crystal & space group & expt. & theory & remark & result \\
\hline
inyoite (CaB₃O₃(OH)₅·4H₂O) & - & - & r²SCAN & - & bulk modulus 30 GPa \\
Li₂SiO₃ & Cmc2₁, #36 & formation enthalpy -1648.1 kJ/mol, or -2.8469 eV/atom (298 K) & PET-OMat (a learned potential that was trained on PBE), at its own relaxed structure and not DFT's & - & formation energy -2.5 eV per atom \\
Sb₅O₇I & P2₁/c, #14 & - & GGA-PBE & - & formation energy -1.2 eV per atom \\
AuTeI & P21/c & - & rev-vdW-DF2 & - & formation energy -0.1 eV per atom \\
A15 AlMo₃ & - & - & MACE-MPA-0 (a learned potential that was trained on PBE), at its own relaxed structure and not DFT's & - & volume 15 Å³ per atom \\
NiSO4·H2O & C2/c & - & vdW-DF2 & - & isotropic shear modulus 30.3 GPa; isotropic Young's modulus 78.1 GPa; isotropic Poisson's ratio 0.289; elastic constant C11 144 GPa; elastic constant C12 62.2 GPa; elastic constant C13 37.2 GPa \\
Ruddlesden-Popper Sr2TiO4 & I4/mmm & - & BLYP & the highest polar mode's & TO phonon at Γ 500 cm⁻¹ \\
HoVO4 & I41/amd & volume 12.98 Å³/atom (diffraction) & r²SCAN & - & volume 13 Å³ per atom \\